AlPbP (P3m1) was studied in DFT (PBEsol), where its enthalpy of formation equals -0.16 eV per atom.

Within GW (G0W0 from r2SCAN), K4H2ClBr (P2/m) (at 8 GPa) is found to have a calculated lowest direct band-gap energy E_dir of 7.344 eV.

Within DFT (PBEsol), orthorhombic osmium diboride is found to have an electron-phonon coupling parameter of 0.466 and an electron MFP at 300 K of 6.726 nm. In experiments on it, the electron–phonon coupling constant is 0.41 (orthorhombic, ceramic, by McMillan's formula, heat capacity and Tc).

Within PET-MAD-S 1.6 (machine-learned potential), SrBeSi2As4 (I-4) is found to have an elastic tensor component C11 of 95.96 GPa, an elastic tensor component C12 of 52.83 GPa, an elastic tensor component C13 of 43.74 GPa, an elastic tensor component C33 of 37.06 GPa and an elastic tensor component C44 of 20.94 GPa.

Within DFT (PBEsol), Li2RaGeSe4 (I-42m) (-1.6% (001) biaxial strain) is found to have an average volume per atom of 25.6 Å^3/atom.

MgAu2S4 (I41/a) was studied in HSE06 hybrid DFT, where its D_calc equals 6.730 g/cc, its average nearest-neighbour interatomic distance equals 2.387 angstrom, its cell length a equals 6.714 angstrom, its lattice parameter c equals 11.96 angstrom and its average bond length from S to its 2 closest atoms equals 2.356 angstrom.

Within MS2, half-Heusler TiPdGe is found to have an average volume per atom of 17.1 Å^3/atom. As measured, TiPdGe (P-62m) has a volume of 15.52 Å³/atom (293 K, diffraction).

La2Ni3Sn (P-6m2) was studied in DFT (PBEsol), where its elastic tensor component C33 equals 92.88 GPa, its elastic tensor component C44 equals 25.58 GPa, its direction-averaged ωp equals 3.180 eV, its basal-plane Drude plasma energy ħω_p equals 3.470 eV, its Drude plasma frequency for light polarized along c equals 2.501 eV and its orientationally averaged ρλ figure of merit equals 17.49 10⁻¹⁶ Ω m².

Within mBEEF, TaNi (P4/nmm) (-0.75% (001) biaxial strain) is found to have an average volume per atom of 13.8 Å^3/atom.

Within LAK, RhPS (P213) (remark: doubtful: it includes the strain energy of another functional's geometry) is found to have an enthalpy of formation of -0.78 eV per atom.

SnPb4Se2Te3 (R3m) was studied in r2SCAN meta-GGA, where its average volume per atom equals 32.1 Å^3/atom.

dreyerite (BVO) (+1.6% uniaxial strain parallel to [100]) was studied in DFT (PBEsol), where its average volume per atom equals 14.4 Å^3/atom. When unstrained BiVO4 (I41/amd) is measured, the volume is 14.63 Å³/atom (diffraction).

Mn3Co4Ge (I4/mmm) (+0.8% biaxial strain in the (100) plane) was studied in DFT (PBEsol), where its net magnetization equals 1.62 μB/atom.

Within HISS+SOC, W2O2I7Br (P1) (remark: doubtful: it includes the strain energy of another functional's geometry) is found to have an enthalpy of mixing ΔH_mix from the I4 end members WOBr4 and WOI4 of 0.551 meV atom⁻¹.

Within PET-OMAD-S (machine-learned potential), TaTi3C2N2 (P3m1) is found to have a lowest zone-center optical phonon frequency (negative if imaginary) of 103.6 cm^-1.

Within DFT-LDA, Rb2LuInI6 (Fm-3m) is found to have a conduction-band effective mass of 0.32 m0.